Computed values

Ti$_2$N$_2$O (#139) / PET-MAD-S 1.6 (machine-learned potential) (remark: without LO-TO splitting) / ω$_{max}$(Γ) 712 cm⁻¹
ordered Ba$_{0.5}$Sr$_{0.25}$Ca$_{0.25}$ (#216) / rev-vdW-DF2 / density of states within about 0.2 eV of the Fermi energy 1.546 states/eV per atom
Y2AsO2 (I4/mmm) / WC / enthalpy of formation -2.86 eV atom⁻¹
NaBaAgVSe4 (I-4) / SevenNet-0 (machine-learned potential) (remark: without LO-TO splitting) / ω$_{max}$(Γ) 269 cm⁻¹
Al4GaInP2As4 (#8) / DFT-r2SCAN / mean As-site bond distance (CN = 4) 2.479 Å
CdBeZn2S4 (P3m1) / WC / theoretical band gap 1.68 eV
KRhS$_2$ (#164) / r2SCAN+D3(BJ)-ATM / average volume per atom 20.0 A^3/atom
NiTi (#11), [100]–[010] shear strain: +2.4% / DFT-HSE06 / density of states within about 0.2 eV of the Fermi energy 0.267 states/eV per atom / mean magnitude of the group velocity on the Fermi surface 4.038 10⁵ m/s / energy relative to the unstrained structure 2.435 meV atom⁻¹ / shearing stress 2.347 GPa
InAl$_2$SbAs$_2$ (#8) / AFQMC / cohesive energy E$_c$ 3.510 eV atom⁻¹
SrMgPdSi2 (F222) / DFT-r2SCAN / average volume per atom 19.8 A^3/atom
In4AlPSb4 (R3m) / SevenNet-l3i5 (machine-learned potential) / arithmetic mean of the Voigt and Reuss shear moduli 14.42 GPa / modulus of elasticity (Hill average) 38.72 GPa / elastic stiffness coefficient c$_{11}$ 58.84 GPa / elastic stiffness coefficient c$_{12}$ 32.18 GPa / elastic stiffness coefficient c$_{13}$ 27.67 GPa / elastic stiffness coefficient c$_{33}$ 76.14 GPa
potassium fluoroselenite (#11) / optB86b-vdW / theoretical smallest direct gap 3.797 eV
LaMoN3 (Ama2) / DFT-r2SCAN (remark: without LO-TO splitting) / ω$_{max}$(Γ) 927 cm⁻¹
CsRbAu$_2$I$_2$F$_4$ (#8) / HSEsol / theoretical band gap 1.69 eV
MgMoS4 (P2/c) / DFT (LDA) / average volume per atom 19.3 A^3/atom
K2S2O5 (P21/m), -1.5% biaxial strain in the (001) plane / DFT-PBEsol / average volume per atom 17.5 A^3/atom; vs experimental value: unstrained K2S2O5 (P21/m): volume = 17.50 Å³/atom (diffraction)